Computed values

PBE+D3(BJ) gives a neutral Se-on-S antisite in Se5S (space group C2) (36-atom cell, Se-rich) a defect formation enthalpy ΔHf of 0.02 eV.
r²SCAN predicts that As5Ga3In3P (space group Pmm2) has a unit-cell parameter a of 4.129 angstrom, a b-axis lattice constant of 12.38 angstrom and a unit cell dimension c of 5.874 angstrom.
HSE06@PBE predicts that InGaSeTe (space group R3m) has a theoretical bandgap energy of 0.00 eV.
r²SCAN gives a (110) slab of ordered Ta0.5Nb0.5Ru (space group P4/mmm) (t_film = 4.3 Å) a DOS within ~0.2 eV of EF of 0.905 states/eV per atom.
PBEsol predicts that a thin (0001)-oriented layer of Co (roughly 12 Å in thickness, outermost Co sites occupied by Ru) has an E_vac − EF of 5.33 eV.
revPBE+D3(BJ) gives a sheet of CaH4CdO4 (space group P2/m) (2 layers) an electron affinity (EA) of 1.55 eV.
r²SCAN predicts that Ge4Ni2PdPt (space group Pm) has a DOS within ~0.4 eV of EF of 0.333 states/eV per atom.
PBEsol predicts that niningerite (MgS) has a cell volume per atom of 17.8 A^3/atom. As measured, MgS (Fm-3m) has a volume of 17.61 Å³/atom (diffraction).
optB88-vdW gives a (100) slab of Al5Co2 (space group C2/m) (t_film = 4.2 Å) (remark: doubtful: it includes the strain energy of another functional's geometry) a surface energy σ of 1.71 J m-2.
PBEsol predicts that a (110) slab of Sb2SnZn (space group I-42d) (t_film = 8.9 Å) has an electron affinity (EA) of 4.48 eV.
PBEsol gives cotunnite-type F2Pb a cell volume per atom of 15.7 A^3/atom. In the lab, it shows a volume of 16.01 Å³/atom (diffraction).
PBE predicts that a (11-20) slab of Ge3Si2Sn (space group P3m1) (hydrogen-terminated film, 6.1 Å thick) has a valence band maximum below the vacuum level of 4.68 eV.
PBE gives a (100) slab of ordered W0.5Mo1.5N (space group Imm2) (t_film = 4.2 Å) an E_vac − EF of 3.48 eV.
HSE06@PBE predicts that a (100) slab of ordered Mg0.5Zn0.5F2 (space group Cmmm) (t_film = 13.4 Å) has a theoretical min. direct gap of 6.691 eV.
PBE gives the (010) surface of TaW (space group Cmmm) (18.5 Å film) a mean distance to the closest neighbouring atom of 2.773 angstrom, a film thickness measured between the outermost atomic centers of 16.17 angstrom and a minimum interatomic distance of 2.703 angstrom.
r²SCAN+rVV10 gives a neutral hydrogen-site vacancy (V_H) in delta-H2Ti (space group Fm-3m) (48 atoms/cell) a DOS within ~0.4 eV of EF of 0.459 states/eV per atom.
PBE+D3 gives a two-dimensional crystal of Sb2Te3 (space group R-3m) (1 ML) an electron affinity (EA) of 4.15 eV.
SCAN predicts that Al3As2P (space group Cm) has a theoretical bandgap energy of 1.72 eV.
PBEsol predicts that the (010) surface of Ge4S2SeTe (space group Cm) (9.9 Å film) has a surface energy σ of 0.35 J m-2.
PBE predicts that a neutral germanium-site vacancy (V_Ge) in ordered Sn0.5Ge0.5O2 (space group Pmn21) (24 atoms/cell) has a mean radial shift ⟨Δr⟩ of the defect's first neighbours (negative if inward) of 0.141 angstrom and a largest displacement of a host atom of 0.334 angstrom.
PBE+D3(BJ) predicts that a lithium substitutional on zinc (Li_Zn) (site 2 of 2) in Al3InO8Zn2 (space group Cm) (on 1 of 4 sublattice sites) (remark: doubtful) has a total spin magnetic moment of the cell of 0.000 Bohr magnetons and a maximum atom-resolved spin moment of 0.000 Bohr magnetons.
PBEsol gives Cl3Cs2F3Si (space group Fmm2) a conduction-band effective mass of 0.57 m_0.
PBEsol gives a nitrogen substitutional on oxygen (N_O) (3-fold site) in BaCaO6Ti2 (space group Amm2) (on 1 of 18 sublattice sites) a substitution energy of 5.22 eV.
PET-OMAD-S (machine-learned potential) gives a (100) slab of MoP2 (space group C2/m) (t_film = 11.1 Å) a surface energy σ of 1.70 J m-2.
PET-OMat-S+D3(BJ) (machine-learned potential) predicts that Cd2HgSTe2 (space group Imm2) has a lowest optical-branch frequency at the BZ center (negative for an imaginary mode) of 16.93 1/cm.
r²SCAN predicts that the (110) surface of Ni3Sn4 (space group C2/m) (11.6 Å film) has a theoretical bandgap energy of 0.00 eV. In experiments on bulk Ni3Sn4 (C2/m), the band gap is 0 eV (metallic, no gap).
PBE predicts that the (11-20) surface of Pb3Sn2S4Se (space group R3m) (4.2 Å film) has an electron affinity (EA) of 3.22 eV.
r²SCAN predicts that ordered Sn0.5Ge0.5 (space group I-4m2) has a mixing enthalpy (reference states: Ge and Sn, both in space group Fd-3m) of 30.71 meV/atom.
PBEsol gives a (100) slab of Al2GaNP2 (space group Imm2) (t_film = 7.2 Å) a theoretical min. direct gap of 0.647 eV.
r²SCAN gives a (010) slab of C2Ca-II (space group C2/c) (t_film = 8.2 Å) a valence band maximum below the vacuum level of 5.56 eV.
LDA predicts that a sheet of Al5GaSe3S3 (remark: doubtful: it includes the strain energy of another functional's geometry) has an E_mix (reference: Ga2SeS and Al2SeS sheets of the same type) of 3.715 meV/atom.
LAK predicts that hexagonal Co2P (remark: doubtful: it includes the strain energy of another functional's geometry) has an enthalpy of formation of -0.22 eV atom⁻¹. Experiment gives Co2P (Pnma) a formation enthalpy of -45 kcal/mol, or -0.65 eV/atom (298 K).